Crystal	Space group	Case	Method	Mean atomic volume [Å³ per atom]	experiment
CdI2-type PtO2	-	biaxial ε∥ = +2.4%, (0001) plane	PET-MAD-S 1.6+D3(BJ) (machine-learned potential)	11.6	-
willemite-II Si3N4	I-43d	-1% uniaxial strain along [111]	PET-OMAD-S (machine-learned potential)	9.6	unstrained Si3N4 (P63/m): volume 10.39 Å³/atom (150 K, diffraction)
Mg2ZnP2	I4/mmm	-	PET-OMat-S (machine-learned potential)	21.3	-
hafnium phosphide Hf2P	P-62m	-	GGA-PBEsol	17.4	-
Nb-W-Mo compound NbW2Mo	C2/m	C2/m-ordered, unlike-pair fraction 67%	PET-OMAD-S (machine-learned potential)	16.0	-
SnZr2CGe2	I-4m2	-3% biaxial strain in the (001) plane	GGA-PBE	23.9	-
Ga3AlP3Sb	Amm2	-	GFN1-xTB (tight binding)	23.3	-
silver aluminum selenide AgAl5Se8	F-43m	-	MS2	21.6	-